[r2SCAN meta-GGA] ScWF6 in Fm-3m: density of states N(E) averaged over approximately E_F ± 0.4 eV = 0.935 states/eV per atom
[HSE06 hybrid DFT] SnHgS2 in P3m1, point defect As(S) (site 1 of 2), 1 in 18: computed largest spacing between adjacent energy levels near the Fermi level = 0.858 eV, computed electronic gap between occupied and empty levels = 0.000 eV
[PBEsol+DMFT] LaMn2SiN in Cmcm, point defect Bi(Mn), 1 in 12 (remark: not the ground state): highest long-lived on-site d-electron moment in the paramagnetic (PM) phase = 2.798 Bohr magnetons, largest instantaneous d-shell moment m_inst = 3.177 Bohr magnetons
[r2SCAN+rVV10] Cd5ZnSe5Te in P3, neutral point defect Te(Cd) (site 3 of 3), 36-atom cell, from the pure elements: defect formation enthalpy ΔH_f = 3.07 eV
[PBEsol+DMFT] CrPd3Cu3, (0001)-cut slab, about 11 Å thick (on the ordered crystal's own axes), with Ti for the outermost Cr: highest long-lived on-site d-electron moment in the paramagnetic (PM) phase = 4.107 Bohr magnetons, largest instantaneous d-shell moment m_inst = 4.220 Bohr magnetons
[r2SCAN meta-GGA] Sr3Pd7In2 in R-3m, point defect Ba(Sr) (20-fold site), 1 in 12: density of states N(E) averaged over approximately E_F ± 0.4 eV = 0.413 states/eV per atom
[SCAN+rVV10] PtS2 in Pbca: mean atomic volume = 19.9 Å3/atom; vs expt.: PtS2 (P-3m1): volume = 18.26 Å³/atom (diffraction)
[GGA-PBEsol] LiPtIn2 in Fm-3m, neutral point defect V(In), 32-atom cell: density of states N(E) averaged over approximately E_F ± 0.4 eV = 0.288 states/eV per atom
[r2SCAN meta-GGA] CuAl2AsSe2 in I-4m2, (100) surface, 3.9 Å film: γ_surf = 0.52 J m-2
[PET-OMat-S (machine-learned potential)] Ti2WCo9 in R3m, neutral point defect Ti(Co) (site 2 of 3), 36-atom cell, from the pure elements: defect formation enthalpy ΔH_f = 0.14 eV
[PET-OMat-S (machine-learned potential)] MnFeAl in P4/nmm: mean atomic volume = 11.8 Å3/atom
[optB88-vdW] YAlN2(010) surface in Pna2_1, 7.0 Å film (remark: doubtful: it includes the strain energy of another functional's geometry): γ_surf = 1.65 J m-2
[GGA-PBEsol] TiSnS4 in P2_1/c (remark: without LO-TO splitting): highest Γ-point phonon frequency = 343 cm⁻¹
[PET-OMat-S (machine-learned potential)] HfZr3CN3 in P4mm: bulk modulus B = 234 GPa
[PET-OMat-S (machine-learned potential)] Nb2Ru in P-3m1, neutral point defect V(Nb) (next to 2 Nb and 6 Ru), 54-atom cell, Ru-rich: defect formation enthalpy ΔH_f = 2.32 eV
[r2SCAN+SOC] CuPSe(001) surface in Pnma, 5.4 Å film (remark: doubtful: it includes the strain energy of another functional's geometry): γ_surf = 0.97 J m-2
[HSE06 hybrid DFT] Sr2ZnPBi in P2_1/m: formation enthalpy = -0.94 eV atom⁻¹
[HSE06 hybrid DFT] ordered PbS0.875Se0.125 in Cmmm, point defect Cl(S) (site 2 of 3), 1 in 14 (remark: doubtful): energy of substitution = -0.03 eV
[GGA-PBEsol] ScZnIn(11-20) surface in P6_3mc, 8.9 Å film: γ_surf = 1.41 J m-2
[HSE06 hybrid DFT] Ag2Al2S3O in C2: computed electronic band gap = 2.99 eV
[MACE-MPA-0 (machine-learned potential)] MgPd2Cu(110) surface in Fm-3m, 6.4 Å film: γ_surf = 1.18 J m-2
[r2SCAN+SOC] A15 Nb3Si in Pm-3n, point defect Pd(Nb), 1 in 24: energy of substitution = -0.60 eV
[HSE06 hybrid DFT] Ti5MoC4Si2 in P3m1: density of states N(E) averaged over approximately E_F ± 0.4 eV = 0.232 states/eV per atom
[PET-MAD-S 1.6 (machine-learned potential)] Ge3Sb2Se2Te4 in Cm, neutral Te-on-Ge antisite (site 2 of 3), 33-atom cell, from the pure elements (remark: doubtful: it includes the strain energy of another functional's geometry): defect formation enthalpy ΔH_f = 0.78 eV
[MACE-MPA-0 (machine-learned potential)] YbNi2 in Fd-3m, neutral point defect V(Yb), 24-atom cell, Ni-rich: defect formation enthalpy ΔH_f = 0.74 eV
[HSE06 hybrid DFT] YZnGa2 in P4/mmm, neutral Zn-on-Ga antisite, 32-atom cell, from the pure elements (remark: doubtful: it includes the strain energy of another functional's geometry): defect formation enthalpy ΔH_f = 0.44 eV
[r2SCAN+SOC] LaNiSb in P63/mmc, Bi substituting for Sb, 1 in 8: energy of substitution = 0.89 eV
[HSE06 hybrid DFT] IrSbAs in P21/c, (110) surface, 8.5 Å film: computed electronic band gap = 0.00 eV; vs expt.: bulk IrSbAs (phase not stated): band gap = 0.4 eV (ceramic, thermal gap, approximate, from data up to 800 K, resistivity vs temperature)
[WC] A15 V3Sn in Pm-3n, Mo substituting for V, 16.7% Mo: density of states N(E) averaged over approximately E_F ± 0.4 eV = 1.208 states/eV per atom
[r2SCAN meta-GGA] VMo4Ge3(101) surface in I4/mcm, 10.9 Å film: vacuum work function = 4.35 eV
[MS1] ThPbBr6 in P-31c: electron band mass = 1.44 m_0
[MACE-MPA-0+D3(BJ) (machine-learned potential)] BaP2O4H4 in Ccce, neutral point defect V(O), 44-atom cell, from the pure elements: defect formation enthalpy ΔH_f = 4.61 eV